DFT results

1. SiSe2 in P41212: DFT-PBEsol (remark: without LO-TO splitting) ω_max(Γ) 460 cm-1; vs measured: SiSe2 (bulk chain structure of edge-sharing tetrahedra, Ibam): highest zone-centre phonon = 515 cm⁻¹ (Raman)
2. hexagonal YGa2 in No. 191, ε_biax = +1.2% in the (0001) plane: PET-OMAD-S (machine-learned potential) (remark: without LO-TO splitting) ω_max(Γ) 261 cm-1